{"formula": "NaYCl4", "sg": "P2/c", "xc": "GGA-PBE", "magnetic moment [μ_B/atom]": 0.00}
{"formula": "GaPbLiF₆", "sg": "No. 163", "xc": "PBE0", "theoretical energy gap [eV]": 7.22}
{"formula": "hexagonal InNi₂", "xc": "r²SCAN", "formation energy from the elements [eV/atom]": -0.01}
{"formula": "NaIO₃", "sg": "No. 62", "xc": "HSE", "theoretical min. direct gap [eV]": 5.31}
{"formula": "LiIrTe2", "sg": "P-3m1", "xc": "r²SCAN", "theoretical energy gap [eV]": 0.35}
{"formula": "Fe₂K₃Br₂Cl₇", "sg": "No. 12", "xc": "r²SCAN+U+rVV10", "theoretical energy gap [eV]": 1.77}
{"formula": "PbBaBr₄", "sg": "No. 31", "xc": "r²SCAN+rVV10", "ρ [g/cm3]": 5.71, "energy above the convex hull of competing phases [meV/atom]": 2, "cohesive energy [eV/atom]": 3.68}
{"formula": "Cu2MnGeS4", "sg": "Pmn21", "observed": "ordered moment 4.3 μB (for Mn, neutron diffraction)", "xc": "r²SCAN", "largest local moment [μB]": 4.15, "Js [T]": 0.00, "FM stabilisation energy against the most favourable competing order [meV per magnetic atom]": -7}
{"formula": "CoB₂O₄", "sg": "No. 7", "xc": "r²SCAN+U", "ρ [g/cm3]": 4.06, "energy above the convex hull of competing phases [meV/atom]": 52}
{"formula": "GaBiO₃", "sg": "No. 8", "case": "gap: HSE06, wavelength: 589, thickness: 500", "xc": "an independent-particle absorption spectrum (r²SCAN+rVV10, shifted to HSE06's gap)", "theoretical absorption onset offset E_onset − Eg [eV]": 0.76, "difference in optical absorption threshold between polarizations [eV]": 0.52, "absorption coefficient at 589 nm [per μm]": 0.00, "theoretical maximum solar cell efficiency for a film 500 nm thick [%]": 0.0, "n(589 nm)": 2.31, "birefringence at a wavelength of 589 nm": 0.154}
{"formula": "TaThAcO₆", "sg": "No. 36", "xc": "r²SCAN", "cell volume per atom [Å³/atom]": 14.5}
{"formula": "NiPd3Cu4", "sg": "Im-3m", "xc": "r²SCAN", "formation energy from the elements [eV/atom]": -0.03}